Compound & Symmetry & System & Method & Remark & Result & observed \\
\hline
ordered W$_{0.5}$Mo$_{0.5}$ & Cmme, no. 67 & +1.5% biaxial strain in the (001) plane & SevenNet-0 (machine-learned potential) & - & V/N 16.2 A^3/atom & - \\
cubic lanthanum aluminate & - & - & DFT-PBE & - & a 3.819 Å; calculated density 6.374 g/cc; average nearest-neighbour interatomic distance 2.068 Å; shortest Al–neighbor distance in the first coordination shell 1.910 Å; first-shell Al bond distance (max.) 1.910 Å & a = 3.79 Å (perovskite, cubic perovskite cell); LaAlO3 (perovskite, R-3c): density 6.532 g/cm³ (from unit-cell volume) \\
CoFeLa$_2$O$_6$ & C2/c, no. 15 & - & LAK & - & highest spin magnetic moment among all atomic sites 4.046 μB & - \\
alpha2-trititanium aluminide & - & -2.25% biaxial strain in the (0001) plane, other dimensions held & DFT-r2SCAN & without LO-TO splitting & top zone-centre optical mode 350 cm^-1 & - \\
ordered W$_{0.5}$Mo$_{0.5}$SeTe & P$\bar{6}$m2, no. 187 & +2.4% biaxial strain in the (0001) plane, other dimensions held & PBE+D3(BJ) & - & calculated band-gap energy 0.50 eV & - \\
chalcopyrite CuInSe2 & I-42d & - & SevenNet-l3i5 (machine-learned potential) & - & V/N 25.4 A^3/atom & volume 24.24 Å³/atom (diffraction) \\
ordered Sn$_{0.5}$Si$_{0.5}$O$_2$ & P2$_1$/c, no. 14 & - & DFT (LDA) & - & direction-averaged hole mass m$_h$ (harmonic mean) 1.468 m_0 & - \\
ordered Mg$_{1.5}$Zn$_{0.5}$SiO$_4$ & R$\bar{3}$m, no. 166 & +2.4% biaxial strain in the (0001) plane, other dimensions held & rigid-ion Morse (force field) & - & total energy per atom referenced to zero strain 14.21 meV atom⁻¹; average in-plane stress (tensile positive) 9.270 GPa & - \\
ScSbSe$_2$Te & - & 2D form & DFT-PBE & - & direction-averaged hole mass m$_h$ (harmonic mean) 0.399 m_0 & - \\
ordered GaTe$_{0.25}$Se$_{0.25}$S$_{0.5}$ & - & 2D form, +2% biaxial strain in its plane & DFT-PBEsol & doubtful & E$_{vac}$ − E$_{CBM}$ 4.50 eV & - \\
Hg$_6$SeS$_2$Te$_3$ & P31m, no. 157 & - & PET-OMat-S (machine-learned potential) & without LO-TO splitting & top zone-centre optical mode 232 cm^-1 & - \\
monoclinic hafnium oxide & - & at 12 GPa & LAK & - & calculated lowest direct bandgap 5.413 eV & HfO2 (monoclinic, P21/c) at ambient pressure: smallest direct gap 5.61 eV (powder, 300 K, diffuse reflectance) \\
MoVN2 & Pmm2 & on the lattice of NbVN2 & WC & - & electronic DOS in a window of about ±0.2 eV centered on the Fermi energy 0.509 states/eV per atom; mean Fermi velocity ⟨v$_F$⟩ 3.574 10⁵ m/s & - \\
ZnTe & F-43m & +1.6% biaxial strain in the (001) plane & PBE+D3(BJ) & - & calculated band-gap energy 1.17 eV & unstrained ZnTe (sphalerite, F-43m): band gap 2.25 eV (at Γ) \\
Al$_2$CS & P3m1, no. 156 & -2.4% biaxial strain in the (11-20) plane, other dimensions held & DFT-HSE06 & - & calculated lowest direct bandgap 3.370 eV & - \\
Co$_3$Ti$_3$Ge$_2$Si & P$\bar{6}$, no. 174 & - & DFT-PBEsol & - & heat of formation -0.72 eV per atom & - \\